r2SCAN meta-GGA gives the (001) surface of KNaRu2O6 in C2/c (3.4 Å film) (remark: not the ground state) a largest atomic spin magnetic moment of 0.473 Bohr magnetons. vdW-DF gives α-NiMoO4 in C2/m a largest atomic spin magnetic moment of 1.565 Bohr magnetons. When it is measured, the ordered moment is 1.45 μB (for Ni, 1.5 K, neutron powder diffraction). r2SCAN meta-GGA predicts that the point defect V_{Pb} (q = 0) in a sheet of In2PbF4 (simulation box of 28 atoms) has a largest atomic spin magnetic moment of 0.173 Bohr magnetons. DFT-LDA predicts that K2NiPbN6O12 in Fm-3 has a largest atomic spin magnetic moment of 1.287 Bohr magnetons. HSE03 predicts that Ni2Ge3O8 in C2/m has a largest atomic spin magnetic moment of 1.738 Bohr magnetons. r²SCAN+D3(BJ) predicts that Cs2K2OsO4(010) in C2/m (6.4 Å thick layer) has a largest atomic spin magnetic moment of 0.875 Bohr magnetons. r²SCAN+rVV10 predicts that NiBi2F8 in C2/m (remark: not the ground state) has a largest atomic spin magnetic moment of 1.766 Bohr magnetons. r²SCAN+rVV10 predicts that CoCrO4 in Cmcm has a largest atomic spin magnetic moment of 2.608 Bohr magnetons. r²SCAN+rVV10 gives Sr2ScRuO6 in R-3 (remark: not the ground state) a largest atomic spin magnetic moment of 1.764 Bohr magnetons. When Sr2ScRuO6 (P21/c) is measured, the ordered moment is 1.97 μB (for Ru, 3 K, neutron powder diffraction). r2SCAN meta-GGA gives a nanosheet of Mn2CoO6 in P-31m (2L) a largest atomic spin magnetic moment of 2.892 Bohr magnetons. rSCAN gives the point defect V_{Ir} (q = 0) (site 2 of 3) in K3Ir2O6 in R-3 (simulation box of 44 atoms) (remark: doubtful: differences from other cells or methods may come from unequal k-meshes, smearings or other settings) a largest atomic spin magnetic moment of 1.267 Bohr magnetons. HSE06 hybrid DFT predicts that DyMoB4 in Pbam has a largest atomic spin magnetic moment of 5.011 Bohr magnetons. DFT (PBEsol) predicts that Sr2CoReO6(010) in P21/c (8.3 Å thick layer) (remark: not the ground state; doubtful) has a largest atomic spin magnetic moment of 2.126 Bohr magnetons. SOGGA predicts that a sheet of MnS6F2 in C2/m (1 layer) (remark: not the ground state) has a largest atomic spin magnetic moment of 4.478 Bohr magnetons. DFT (PBEsol) gives Fe substituting for Rh in LiRhF6 in R-3 (1 in 4) (remark: doubtful) a largest atomic spin magnetic moment of 2.265 Bohr magnetons. r2SCAN meta-GGA gives Fr3FeF6 in Fm-3m a largest atomic spin magnetic moment of 4.174 Bohr magnetons.